Calculated properties

Compound & Symmetry & Case & Method & V/N [Å3/atom] & measured \\
\hline
Au$_2$P$_3$ & C2/m, no. 12 & pressure: 6 GPa & LDA & 17.2 & Au2P3 (C2/m) at ambient pressure: volume 18.77 Å³/atom (diffraction) \\
ordered Hf$_{0.25}$Ti$_{0.75}$Si & Pm, no. 6 & biaxially strained by +2.4% in the (001) plane & PBE & 16.0 & - \\
t-zirconium dioxide & - & - & PBEsol & 11.1 & volume 11.16 Å³/atom (diffraction) \\
antifluorite silver(I) telluride & Fm$\bar{3}$m, no. 225 & - & MACE-MPA-0 (machine-learned potential) & 25.3 & Ag2Te (P21/c): volume 22.61 Å³/atom (diffraction) \\